First-principles data

rhombohedral ordered Sn0.25Si0.25Ge0.5 [R3m] was studied in DFT (PBEsol), where its V/N equals 24.8 Å3/atom.

Within DFT (PBEsol), orthorhombic TiAgCoAl [Pmmm] is found to have a V/N of 14.1 Å3/atom.

cubic perovskite CsPbBr3 was studied in SevenNet-l3i5 (machine-learned potential), where its V/N equals 43.5 Å3/atom. Experimentally, it has a volume of 40.45 Å³/atom (diffraction).

Within PET-OMat-S (machine-learned potential), YGaN2 [P-3m1] is found to have a V/N of 12.3 Å3/atom.

tetragonal PbTiO3 [P4mm] was studied in DFT (LDA), where its V/N equals 12.0 Å3/atom. In the lab, it shows a volume of 12.62 Å³/atom (298 K, diffraction).

Within DFT (LDA), tetragonal In3Sb2As [I-4m2] is found to have a V/N of 31.1 Å3/atom.

cubic RbOs2Se6 [Fd-3m] was studied in MACE-MPA-0 (machine-learned potential), where its V/N equals 28.0 Å3/atom.

rhombohedral ordered GaP0.5Sb0.5 [R3m] ((0001) in-plane biaxial strain of -0.5%) was studied in DFT (PBE), where its V/N equals 25.1 Å3/atom.

Within SCAN, trigonal In2BN3 [P3m1] is found to have a V/N of 12.3 Å3/atom.

Within optB88-vdW, hexagonal MoPBr [P-6m2] (at 1.5 GPa) is found to have a V/N of 18.7 Å3/atom.

Within AM05, trigonal ZnSiN2 [P3m1] (at 3 GPa) is found to have a V/N of 10.3 Å3/atom.

Within rVV10, Ge2SbGaTe5 [P3m1] is found to have a V/N of 30.0 Å3/atom.